DFT results

Q: What does PET-OMat-S (machine-learned potential) give for the neutral oxygen self-interstitial in cubic lanthanum oxide (40-atom cell, La-rich)?
A: The formation enthalpy is 6.25 eV.

Q: What does rSCAN give for neutral lithium in an interstitial position in rock-salt rubidium bromide (space group Fm-3m, cubic) (32-atom cell) (remark: doubtful: the moment doesn't fit the electron count, so bands are partly filled on this k-mesh)?
A: The net spin magnetization integrated over the cell is 0.632 Bohr magnetons and the highest spin magnetic moment among all atomic sites is 0.003 Bohr magnetons.

Task: estimate the PBEsol result for sodium iodide (NaI) (space group R-3m, rhombohedral).
Answer: lattice parameter a 4.521 Å, lattice parameter c 11.07 Å, density 3.811 g/cm³, avg. NN distance r_NN 3.196 Å and I–neighbour distance averaged over the 6 closest atoms 3.196 Å
In the lab, NaI (Fm-3m) shows a density of 3.67 g/cm³.

Q: What does LDA give for the (10-10) surface plane of zinc oxide (ZnO) (8.4 Å film)?
A: The IP is 6.17 eV.
Experimentally, the (10-10) surface of ZnO (P63mc) has an ionisation energy of 8 eV ((10-10) face).

Task: estimate the SCAN result for neutral hydrogen in an interstitial position in Mg₄AlNbO₈ (space group I-4, tetragonal) (28-atom cell).
Answer: net spin magnetization integrated over the cell 1 Bohr magnetons and highest spin magnetic moment among all atomic sites 0.681 Bohr magnetons

Task: estimate the HSEsol result for the K₄PtNiH₄ (110) surface (space group P4/mmm, tetragonal) (8.5 Å film).
Answer: electron affinity 1.94 eV

Q: What does optB86b-vdW give for a two-dimensional crystal of 2H-tantalum disulfide (1 layer)?
A: The theoretical band gap E_g is 0.00 eV.

Task: estimate the PBEsol result for Mo substituting for Ti in TiSi (space group Cmmm) (1 in 16).
Answer: substitutional energy 0.91 eV

Task: estimate the PBEsol result for Ba₄Sr (space group I4/m, tetragonal).
Answer: atomic volume 56.8 Å^3/atom

Q: What does PBEsol give for the (10-10) surface of wurtzite CdTe (space group P63mc) (15.7 Å film)?
A: The IP is 5.14 eV.
When CdTe (F-43m) is measured, the ionisation energy is 5.8 eV.

Q: What does PBE give for Ni3Te2 (space group P21/m)?
A: The shortest nearest-neighbor distance is 2.514 Å.

Q: What does PBE+D3(BJ) give for Si₅CGe₄ (space group Cm, monoclinic)?
A: The theoretical largest eigenvalue gap in the neighborhood of the Fermi level is 0.253 eV.

Task: estimate the revPBE result for the (010) surface of GeSi2N4 (space group P21/m) (5.9 Å film).
Answer: IP 6.05 eV

Task: estimate the PBE0 result for sulfur-site antimony in pyrite-type CdS₂ (1 in 16) (remark: doubtful).
Answer: net spin magnetization integrated over the cell 0.248 Bohr magnetons and highest spin magnetic moment among all atomic sites 0.048 Bohr magnetons

Task: estimate the LDA result for the (110) surface plane of silica (SiO₂) (space group I-4, tetragonal) (6.3 Å film).
Answer: IP 8.40 eV
Experimentally, SiO2 (amorphous) has an ionisation energy of 9.4 eV.

Q: What does SCC-DFTB (tight binding) give for the (0001) surface plane of silver (Ag) (space group R-3m, rhombohedral) (14.6 Å film)?
A: The electronic density of states near the Fermi level (within about 0.2 eV) is 0.359 states/eV per atom.

Task: estimate the LDA result for a two-dimensional crystal of InGa₂Se₃ (space group Cm, monoclinic) (1 layer).
Answer: theoretical band gap E_g 1.53 eV

Task: estimate the r2SCAN+rVV10 result for As substituting for C (site 5 of 5) in Sn6C5Ge (space group P3m1) (1 in 15).
Answer: substitutional energy 0.11 eV

Task: estimate the AM05 result for a neutral tin antisite on the calcium site in Ca₂SnGe₂ (space group P4/mbm, tetragonal) (30-atom cell, from the pure elements) (remark: doubtful: it includes the strain energy of another functional's geometry).
Answer: formation enthalpy 2.00 eV

Task: estimate the r2SCAN result for the Ga₂AlPAs₂ (010) surface (space group Cm, monoclinic) (7.9 Å film).
Answer: E_surf 0.81 J/m^2

Q: What does MACE-MPA-0 (machine-learned potential) give for titanium-site indium in titanium nitride (TiN) (1 in 16)?
A: The substitutional energy is 5.41 eV.

Q: What does r2SCAN give for Sn substituting for In in CuInSe2 (space group P-4m2) (1 in 8)?
A: The lattice parameter a is 4.143 Å, the lattice parameter c is 5.781 Å, the mean dopant–neighbour distance over the 4 closest atoms is 2.728 Å and the ΔV_atom/V_atom is 0.930 %.

Q: What does LDA (VWN) give for the (111) surface plane of gold (Au) (16.8 Å film)?
A: The electronic density of states near the Fermi level (within about 0.2 eV) is 0.313 states/eV per atom.

Q: What does PBEsol give for the NiPdSi₂ (100) surface (space group Pmn2₁, orthorhombic) (5.1 Å film)?
A: The WF is 4.59 eV.